Formula; Symmetry; Case; experiment; Functional; Remark; Result
tetragonal Si7C; P-4m2; -; -; PBEsol; -; "lowest optical phonon at the zone centre (negative if imaginary) 103.7 cm⁻¹; mean lattice thermal conductivity at 300 K 35.38 W/(m K); lattice thermal conductivity across the c axis at 300 K 38.46 W/(m K); lattice thermal conductivity along the c axis at 300 K 29.23 W/(m K); mean lattice thermal conductivity at 300 K with a single isotope of each element 36.30 W/(m K)"
GaB4N3P2; Cm; -; -; PBEsol; -; volume 9.2 Å³ per atom
Ca2AuSb; Fm-3m; -; -; PBEsol; -; bulk modulus 51 GPa
monoclinic Nb6C2ON3; Cm; -; -; LDA; -; density of states within about 0.4 eV of the Fermi level 0.160 states/eV per atom
rhombohedral Zn2AlBiO6; R3; -3% biaxial strain in the (11-20) plane; -; PBEsol; doubtful; static dielectric constant 15.6
MoSi2-type Ti2Pd; -; +1.5% biaxial strain in the (110) plane, other dimensions held; -; HSE06; -; calculated band gap 0.00 eV
γ-H4NBr; P4/nmm; -; -; rVV10; -; highest zone-centre vibration of the computed cell 3139 cm⁻¹
γ-TaNO; -; -4.5% uniaxial strain along [001], other dimensions held; unstrained TaNO (C2/m): band gap = 2.03 eV (powder, optical); PBEsol; -; calculated band gap 2.23 eV
Ga2Ge2O7; C2/m; -; -; SevenNet-l3i5 (machine-learned potential); without LO-TO splitting; highest zone-center phonon 994 cm⁻¹
trigonal SrMgCu2Ge2; P-3m1; on the lattice of SrMgZn2Ge2; -; PBEsol; -; "resistivity from phonons at 300 K (in the basal plane) 21.64 μΩ cm; resistivity from phonons at 300 K (along c) 36.97 μΩ cm; electron-phonon coupling constant λ 0.439; electrons' mean free path at 300 K 6.575 nm"
rhombohedral NiPt; R-3m; -; Ni0.5Pt0.5 (alloy, Fm-3m): ordered moment = 0.28 μB (for Ni, magnetic diffuse neutron scattering); HLE17; -; "density of states within about 0.2 eV of the Fermi level 0.801 states/eV per atom; mean Fermi velocity 4.536 10⁵ m/s; spin polarisation near the Fermi level -60.91 %; largest spin moment on one atom 0.837 μB"
trigonal BaIrSiO6; P312; -1% uniaxial strain along [11-20]; -; optB86b-vdW; -; magnetic moment 0.16 μB per atom
monoclinic ordered Hf0.5Zr0.5S2; C2/m; -3% uniaxial strain along [010]; -; r2SCAN+D3(BJ); -; "lattice constant a 12.19 Å; lattice constant b 3.539 Å; lattice constant c 6.354 Å; density 4.889 g/cm³; mean distance to the nearest neighbour 2.531 Å; shortest distance from S to its first shell of neighbours 2.520 Å"
orthorhombic Au3NbSe2Te2; Cmm2; -; -; PET-OMAD-S (machine-learned potential); -; "shear modulus (Hill average) 16.45 GPa; Young's modulus (Hill average) 42.11 GPa; Poisson's ratio (Hill average) 0.280; longitudinal speed of sound in a polycrystal 2.610 km/s; transverse speed of sound in a polycrystal 1.443 km/s; elastic Debye temperature 156.1 K"
cubic BaSrSn; F-43m; -; -; PBEsol; -; calculated band gap 0.24 eV
rhombohedral AuAg; R-3m; -; -; LAK; -; volume 19.2 Å³ per atom
rhombohedral NaLi2MoF6; R-3; -; -; TASK; -; magnetic moment 0.30 μB per atom
trigonal Ba3Ag2Cd2As4; P-3m1; on the lattice of Ba3Au2Cd2As4; -; MVS; -; calculated smallest direct gap 0.708 eV
TiTaNb2Ge2; P4mm; -; -; HSE06; -; volume 16.8 Å³ per atom
cubic ErPtP; F-43m; -; -; HSE06; -; largest spin moment on one atom 3.015 μB
cubic platinum; Fm-3m; -0.5% biaxial strain in the (110) plane; -; EAM (force field); -; "energy relative to the unstrained cell 0.726 meV/atom; mean in-plane stress, positive in tension -1.590 GPa"
In3NPAs; Cm; -; -; r2SCAN; -; highest zone-centre vibration of the computed cell 511.4 cm⁻¹
cubic Li2NaZnF6; Fm-3m; -; -; r2SCAN; -; lowest optical phonon at the zone centre (negative if imaginary) -227.0 cm⁻¹
tetragonal Ca2OTe; P4/nmm; -; -; r2SCAN-L; -; volume 22.7 Å³ per atom